Simulation summary

tantalum tetrachloride in #12 | vdW-DF-cx | volume 25.0 Å³ per atom; vs experiment: volume 24.57 Å³/atom (diffraction)
cubic sodium sulfide | revTPSS | volume 23.6 Å³ per atom; vs experiment: volume 23.39 Å³/atom (diffraction)
GdPd in Cmcm | r²SCANh | volume 22.9 Å³ per atom; vs experiment: volume 22.41 Å³/atom (diffraction)
PtLa in #63 | LAK | volume 27.0 Å³ per atom
rock-salt PbTe in Fm-3m | r²SCANh | volume 34.7 Å³ per atom; vs experiment: volume 33.61 Å³/atom (298 K, diffraction)
AlB2-type terbium diboride | DFT (PBE) | volume 12.3 Å³ per atom; vs experiment: volume 12.20 Å³/atom (diffraction)
tremolite (Ca₂Mg₅Si₈O₂₄H₂) | revPBE+D3 | volume 11.1 Å³ per atom; vs experiment: volume 11.03 Å³/atom (diffraction)
mercury telluride in #216 | revTPSS | volume 35.4 Å³ per atom; vs experiment: volume 34.01 Å³/atom (diffraction)
L12 Pt₃Er | B3LYP | volume 17.7 Å³ per atom; vs experiment: volume 16.63 Å³/atom (diffraction)
GdCd4O(BO3)3 in Cm | HSEsol | volume 11.7 Å³ per atom; vs experiment: volume 12.04 Å³/atom (293 K, diffraction)
alpha-beryllium hydride | DFT (PBE) | volume 7.9 Å³ per atom; vs experiment: volume 8.09 Å³/atom (diffraction)
gold(I) iodide in #138 | DFT (r2SCAN) | volume 34.6 Å³ per atom; vs experiment: volume 32.48 Å³/atom (diffraction)
orthorhombic Ag₈SiS₆ | OFR2 (remark: it relaxed far from the starting structure) | volume 19.2 Å³ per atom; vs experiment: volume 19.59 Å³/atom (diffraction)
SrMg3SiN4 in I41/a | r²SCAN+D3 | volume 12.3 Å³ per atom; vs experiment: volume 12.40 Å³/atom (293 K, diffraction)
chromium monosilicide in #198 | DFT (PBE) | volume 12.1 Å³ per atom; vs experiment: volume 12.33 Å³/atom (diffraction)
Heusler Co2TiAl in Fm-3m | vdW-DF3-opt2 | volume 12.1 Å³ per atom
CdI2-type palladium ditelluride | rev-vdW-DF2 | volume 24.7 Å³ per atom; vs experiment: volume 23.90 Å³/atom (113 K, diffraction)
Cu3Mg(OH)6Cl2 in P-3m1 | r²SCAN+D4 | volume 10.6 Å³ per atom; vs experiment: volume 10.88 Å³/atom (293 K, diffraction)
portlandite calcium hydroxide | optB86b-vdW | volume 10.7 Å³ per atom; vs experiment: volume 10.97 Å³/atom (298 K, diffraction)
InYBa₂Te₅ in #36 | r²SCAN0 | volume 37.0 Å³ per atom; vs experiment: volume 35.49 Å³/atom (153 K, diffraction)
VCl3 in R-3 | hybrid DFT (HSE06) | volume 27.6 Å³ per atom; vs experiment: volume 22.62 Å³/atom (diffraction)
α-sodium metavanadate | revPBE+D3 | volume 13.8 Å³ per atom; vs experiment: NaVO3 (Cc): volume 13.74 Å³/atom (diffraction)
Pt₃Ho in #221 | r²SCANh | volume 16.8 Å³ per atom; vs experiment: volume 16.71 Å³/atom (diffraction)
Ir3Ge7-type molybdenum antimonide | vdW-DF3-opt2 | volume 22.2 Å³ per atom
beta-manganese monoboride | HSEsol | volume 8.9 Å³ per atom; vs experiment: volume 8.58 Å³/atom (diffraction)
cesium antimony bromide in #164 | BEEF-vdW | volume 42.0 Å³ per atom; vs experiment: volume 37.80 Å³/atom (diffraction)
BiBa₆B₃S₁₂ in #14 | rev-vdW-DF2 | volume 25.2 Å³ per atom; vs experiment: volume 25.68 Å³/atom (293 K, diffraction)
CuAu-I-type platinum manganese | revPBE+D3 | volume 14.0 Å³ per atom; vs experiment: volume 14.66 Å³/atom (diffraction)
orthorhombic copper germanate | r²SCAN+D4 | volume 11.8 Å³ per atom; vs experiment: volume 11.95 Å³/atom (diffraction)
NdN in Fm-3m | BEEF-vdW | volume 17.4 Å³ per atom; vs experiment: volume 16.90 Å³/atom (diffraction)
Al₄BaSe₇ in #7 | SCAN | volume 26.6 Å³ per atom; vs experiment: volume 25.32 Å³/atom (93 K, diffraction)
alpha-sodium tetraborate | revPBE+D3 | volume 11.4 Å³ per atom; vs experiment: volume 11.34 Å³/atom (298 K, diffraction)